First-principles data

ZrTiPdIn (P4mm) | HSE06 | density of states within about 0.2 eV of the Fermi level 0.728 states/eV per atom
CuK4O2RbS (P4/mmm) | MACE-MPA-0 (machine-learned potential) | volume 27.9 Å³/atom
AlAs4Ga4N (R3m) | MACE-MPA-0 (machine-learned potential) | volume 21.2 Å³/atom
CrHf2In (P4/mmm), +2.4% uniaxial strain along [100] | HSE03+SOC | density of states within about 0.2 eV of the Fermi level 0.408 states/eV per atom | mean Fermi velocity 4.048 10⁵ m/s | energy relative to the unstrained cell 5.493 meV/atom | uniaxial stress, positive in tension 3.725 GPa
PbTe (P63/mmc) | HSE06 | volume 42.9 Å³/atom; vs expt.: PbTe (Fm-3m): volume = 33.73 Å³/atom (diffraction)
AlBCu2Se4 (I-4), -1.5% uniaxial strain along [001] | r²SCAN | energy relative to the unstrained cell 0.945 meV/atom | uniaxial stress, positive in tension -1.032 GPa
ordered Zr0.25Ti0.75Si (Cm), +2% uniaxial strain along [100] | PBEsol (remark: without LO-TO splitting) | top optical phonon 469 cm-1
ordered Ga0.5Al0.5As (P2/m), on the lattice of GaAlP2 | mBJ | computed smallest direct gap 0.622 eV
Fe6Ge2La3Si (C2/m) | PBEsol+DMFT | largest lasting moment of a d shell in the paramagnet 1.278 μB | largest instantaneous moment of a d shell 2.084 μB | mass enhancement of the quasiparticles 3.157
Ti2VCN2 (I4/mmm) | PBEsol | elastic constant C33 578.5 GPa | elastic constant C44 171.2 GPa | Poisson's ratio (Hill average) 0.226 | longitudinal speed of sound in a polycrystal 10.06 km/s | transverse speed of sound in a polycrystal 5.990 km/s | elastic Debye temperature 943.8 K
CuNi2Sn (I4/mmm), -1% biaxial strain in the (001) plane | r²SCAN | volume 12.9 Å³/atom; vs expt.: unstrained CuNi2Sn (Fm-3m): volume = 13.05 Å³/atom (diffraction)
BaMgSb2Sr (Cmc21) | PBEsol | mean electron mass 0.27 m_e
AsRbZn (P63/mmc) | r2SCANh | computed smallest direct gap 1.202 eV
ClSbSr2 (R-3m) | PBEsol | elastic constant C13 17.92 GPa | elastic constant C33 25.61 GPa | elastic constant C44 17.54 GPa | Poisson's ratio (Hill average) 0.270 | longitudinal speed of sound in a polycrystal 3.222 km/s | transverse speed of sound in a polycrystal 1.809 km/s
MnV4W (F-43m) | LDA+SOC | density of states within about 0.2 eV of the Fermi level 0.984 states/eV per atom | largest spin moment on one atom 2.224 μB | largest orbital moment on one atom, in size 0.038 μB
PtSiTa (P63mc) | optB88-vdW | density of states within about 0.2 eV of the Fermi level 0.657 states/eV per atom
PS2Te (P1) | HSE06+D3(BJ) | energy of formation -0.10 eV/atom
CaCu2Se4Si (I-42m) | HSE06 | volume 23.5 Å³/atom
Al4AuCu3 (P4/mmm) | r2SCAN+SOC | volume 13.7 Å³/atom
BaCd2S3 (Immm) | HSEsol | volume 23.5 Å³/atom
V2GaC (R3m), on the lattice of Ta2GaC | HSE06 | computed band gap 0.00 eV
ordered RhCd0.5Zn1.5 (Cmmm) | optB88-vdW | density of states within about 0.2 eV of the Fermi level 0.318 states/eV per atom
Cu2CdSiS2Te2 (C2), +2% uniaxial strain along [001] | HSE06 | longest distance from Si to its first shell of neighbours 2.165 Å | mean transverse strain -0.740 %
zinc-blende ZnSe (F-43m) | DD-RSH-CAM | computed smallest direct gap 2.981 eV; vs expt.: band gap = 2.7 eV (p-type)